Calculated properties

Task: estimate the PET-OMat-S (machine-learned potential) result for Mo4NbSi [Amm2] (under uniaxial strain of +2% in the [001] direction, other dimensions fixed) (remark: without LO-TO splitting).
Answer: highest optical phonon frequency at Γ 266 1/cm

Task: estimate the PBEsol result for NaCl-type YS.
Answer: density of electronic states g(E) within roughly 0.4 eV on either side of the Fermi level 0.419 states/eV per atom, Voigt–Reuss–Hill shear modulus 47.58 GPa, Hill-averaged Young's modulus 123.9 GPa, elastic tensor component C11 265.2 GPa, elastic tensor component C12 24.23 GPa and elastic tensor component C44 22.57 GPa
In the lab, it shows a shear modulus of 48.9 GPa (from the elastic constants, on a single crystal), a Young's modulus of 125.5 GPa (single crystal, isotropic average of ultrasonic single-crystal elastic constants), a C11 of 250 GPa, a C12 of 20 GPa and a C44 of 30 GPa.

Q: What does HSE06 give for Ni2PtRu3 [P3m1] (remark: doubtful: the cell isn't fully relaxed)?
A: The theoretical band-gap energy is 0.00 eV.

Q: What does PET-OMAD-S (machine-learned potential) give for Cd4MgS5 [R3m]?
A: The lowest optical phonon frequency at Γ (imaginary shown as negative) is 28.61 1/cm.

Task: estimate the r2SCAN+SOC result for CuPtPS2 [Cmc21].
Answer: cell volume per atom 16.6 Å³/atom

Task: estimate the GAM result for Mg4Ca2Te3S3 [C2/m].
Answer: cell volume per atom 25.7 Å³/atom

Q: What does PET-OMAD-S (machine-learned potential) give for Ca5SSe4 [Immm]?
A: The cell volume per atom is 24.6 Å³/atom.

Q: What does r2SCAN+rVV10 give for Pb3Te4 [R-3m]?
A: The density of electronic states g(E) within roughly 0.2 eV on either side of the Fermi level is 0.632 states/eV per atom.

Task: estimate the PET-MAD-S 1.6 (machine-learned potential) result for MgSrSe2 [R3m].
Answer: cell volume per atom 25.4 Å³/atom

Q: What does LDA give for LaBa2AsO6 [Fm-3m] (remark: doubtful: it includes the strain energy of another functional's geometry)?
A: The ΔEf is -2.86 eV per atom.

Q: What does HSE06 give for In2ZnSe4 [P-42m] (+2% biaxial strain in (001), no Poisson relaxation)?
A: The theoretical lowest direct bandgap is 1.700 eV, the elastic strain energy is 5.687 meV atom⁻¹ and the avg. in-plane stress (+ = tension) is 1.578 GPa.
Measurements on unstrained In2ZnSe4 (alloy, I-42m) find a smallest direct gap of 1.82 eV.

Task: estimate the M08-HX result for Hg2Cd4S4TeSe [P1].
Answer: theoretical band-gap energy 3.37 eV

Q: What does optB86b-vdW give for hcp Au [P63/mmc] (remark: without LO-TO splitting)?
A: The highest optical phonon frequency at Γ is 145 1/cm.

Task: estimate the MACE-MPA-0 (machine-learned potential) result for ZrTiPbO2 [Cmcm].
Answer: bulk modulus K 88 GPa

Q: What does GFN1-xTB (tight binding) give for Ga3InN4 [R3m] (shear strain of +1.5% between the [1-100] and [11-20] directions)?
A: The elastic strain energy is 0.477 meV atom⁻¹ and the shear component of the stress tensor is 0.739 GPa.

Q: What does PET-OMat-S (machine-learned potential) give for In8N5P3 [P3m1]?
A: The Voigt–Reuss–Hill shear modulus is 36.10 GPa, the Hill-averaged Young's modulus is 94.77 GPa, the elastic tensor component C11 is 130.9 GPa, the elastic tensor component C12 is 55.76 GPa, the elastic tensor component C13 is 58.95 GPa and the elastic tensor component C33 is 151.0 GPa.

Task: estimate the SevenNet-l3i5 (machine-learned potential) result for B2CTe [I-42d] (remark: doubtful: it relaxed to a cell whose proportions differ from the given one's by over 8%).
Answer: lowest optical phonon frequency at Γ (imaginary shown as negative) 165.8 1/cm

Task: estimate the PBEsol result for Al3Co2 [P-3m1] (remark: without LO-TO splitting).
Answer: highest optical phonon frequency at Γ 391 1/cm

Q: What does SevenNet-l3i5 (machine-learned potential) give for YLaS2 [R-3m]?
A: The cell volume per atom is 23.3 Å³/atom.

Q: What does MS-B86bl give for InAgGeTe2S2 [C2]?
A: The alloy formation enthalpy from the I-4 parent compounds AgInGeS4 and AgInGeTe4 is 18.50 meV atom⁻¹.

Task: estimate the r2SCAN result for AlInP2 [P-4m2] ((001) plane strained biaxially by +1%).
Answer: unit-cell parameter a 4.054 Å, unit cell dimension c 5.628 Å, density ρ 3.658 g/cm³, mean distance to the closest neighbouring atom 2.433 Å, minimum first-shell distance around In 2.543 Å and longest In bond length in the first coordination shell 2.543 Å

Task: estimate the HSE06 result for InTl2Sc3Te6 [C2/m].
Answer: ΔEf -1.07 eV per atom

Q: What does rev-vdW-DF2 give for 1T-PdSe2 (at a pressure of 5 GPa)?
A: The cell volume per atom is 19.2 Å³/atom.
When PdSe2 (Pbca) at ambient pressure is measured, the volume is 21.20 Å³/atom (diffraction).

Q: What does TASK give for Sn2CdBeP4 [I-4]?
A: The mh* (harmonic average over directions) is 0.240 mₑ.